DFT results

hybrid DFT (HSE06) predicts that Ge4 Ir1 Ni7 [P-3m1] has a volume of 11.8 Å³ per atom.
hybrid DFT (HSE06) predicts that Ge1 O6 V2 [C2/m] (spins alternating (010) planes) has a net magnetization of 0.00 Bohr magnetons per atom.
EAM (force field) predicts that Cu4 Mo1 Pt5 [P4/mmm] (+2% biaxial strain in the (001) plane, other dimensions held) has a strain-induced change in total energy of 13.52 meV per atom and a mean biaxial stress (tension positive) of 7.760 GPa.
DFT (PBEsol) gives InF3 [R-3c] (-0.75% biaxial strain in the (0001) plane) a strain-induced change in total energy of 0.451 meV per atom and a mean biaxial stress (tension positive) of -0.129 GPa.
DFT-LDA predicts that Ir8 Ta1 [I4/mmm] has a mean density of states in a window of roughly ±0.2 eV centred on E_F of 0.881 states/eV per atom.
MACE-MPA-0 (machine-learned potential) gives Mo1 Pt1 Ti2 [P4/mmm] a bulk elastic modulus of 176 GPa.
r2SCAN+D3(BJ) predicts that TiZr3S4Se4 [P3m1] has a volume of 23.2 Å³ per atom.
DFT (PBEsol) predicts that Cd2 Pb3 S6 Sn1 [P-3m1] has an enthalpy of formation of -0.52 eV/atom.
r2SCAN+SOC predicts that Zr3MoC4 [I4/mmm] has a volume of 12.3 Å³ per atom.
DFT (r2SCAN) gives Be1 Se5 Zn4 [I-4] a volume of 21.5 Å³ per atom.
SevenNet-l3i5 (machine-learned potential) predicts that Au7 Cu1 [I4/mmm] has a softest optical mode frequency at q = 0 (negative if unstable) of 44.96 cm-1.
DFT (PBEsol) gives SnGeO4 [I41/amd] an average electron effective mass of 0.17 mₑ.
HSE06+D3(BJ) predicts that α-As2Te3 [C2/m] (+1.5% shear strain between [001] and [010]) has a calculated min. direct gap of 0.850 eV. In experiments on unstrained As2Te3 (C2/m), the band gap is 1.0 eV (298 K).
SevenNet-l3i5 (machine-learned potential) predicts that β-MgMoO4 [C2/m] (+1.5% uniaxial strain along [100]) has a volume of 14.1 Å³ per atom. In the lab, unstrained MgMoO4 (C2/m) shows a volume of 13.23 Å³/atom (293 K, diffraction).
DFT (PBEsol) predicts that anti-CdI2-type Ta2C has a stiffness matrix element C33 of 523.9 GPa, a stiffness matrix element C44 of 138.2 GPa, a ν_VRH of 0.267, a polycrystalline longitudinal sound velocity of 5.577 km/s, a transverse elastic wave velocity in the polycrystal of 3.145 km/s and a Debye temperature Θ_D from the average sound velocity of 436.0 K.
PET-OMAD-S (machine-learned potential) predicts that As5 B3 In5 Sb3 [R3m] (remark: without LO-TO splitting) has a highest phonon wavenumber at q = 0 (without LO–TO splitting) of 596 cm-1.
DFT (r2SCAN) predicts that Co3 Mo3 Pt2 [Pmm2] (remark: doubtful: it includes the strain energy of another functional's geometry) has an enthalpy of formation of 0.03 eV/atom.
SCAN gives KBe2BO3Cl2 [R32] a hole effective mass (harmonic mean over directions) of 2.065 mₑ.
DFT (r2SCAN) predicts that O2 V1 [Fm-3m] (on the lattice of WO2) has a net magnetization of 0.33 Bohr magnetons per atom.
DFT (r2SCAN) predicts that Al1 H6 K1 Os1 [P312] has a volume of 11.5 Å³ per atom.
PBEsol+DMFT gives A15 Nb3Al (-1.5% uniaxial strain along [001]) a max. long-lived d moment (PM state) of 0.173 Bohr magnetons, a largest instantaneous d-shell magnetic moment of 1.744 Bohr magnetons and a mass enhancement m*/m of 1.134.
PET-OMAD-S (machine-learned potential) gives Be4 Cd1 S2 Se3 [Imm2] a bulk elastic modulus of 76 GPa.
HSE12s predicts that La3Y2LuO9 [P3m1] has a calculated bandgap of 5.19 eV.
AFQMC predicts that Na2O [P63mc] has a cohesive energy (E_coh) of 2.945 eV/atom. Experimentally, Na2O (Fm-3m) has a cohesive energy of 210.8 kcal/mol, or 3.047 eV per atom (atomization energy per formula unit).
hybrid DFT (HSE06) gives As2 Na1 O7 Sc1 [C2] (+2% biaxial strain in the (001) plane) a longest As bond length in the first coordination shell of 1.764 Å and a strain perpendicular to the (001) plane of -1.928 %.
DFT-LDA predicts that H6 Rb3 Rh1 [Fm-3m] has a bulk elastic modulus of 29 GPa.
GFN1-xTB (tight binding) predicts that Pb4 Se3 Sn1 Te2 [I4mm] (remark: without LO-TO splitting) has a highest phonon wavenumber at q = 0 (without LO–TO splitting) of 192 cm-1.
PET-OMat-S (machine-learned potential) gives Mn4 Mo5 V1 [P4/mmm] a bulk elastic modulus of 195 GPa.
DFT (PBEsol) predicts that Sr2CoGe [R3m] (+1% uniaxial strain along [0001]) has a volume of 30.2 Å³ per atom.
DD-r2SCANH gives C8H6S2 [P2_1/c] (+0.75% uniaxial strain along [001]) a calculated min. direct gap of 4.848 eV.
DFT (PBEsol) gives ZrGe [Pnma] (-2.25% biaxial strain in the (001) plane) a volume of 17.7 Å³ per atom.
PBEsol+SOC gives Al6 Ce1 La1 Mn2 [Fm-3m] a net magnetization of 0.06 Bohr magnetons per atom.